BiAuBa2 in Fm-3m | HSE06 | theoretical E_g (direct) 1.18 eV | theoretical band gap including spin-orbit coupling 0.58 eV
Ag3PS4 (silver thiophosphate) in Pmn21 | r2SCAN+rVV10 | theoretical E_g (direct) 1.62 eV; vs experiment: band gap = 2.43 eV (powder, diffuse reflectance)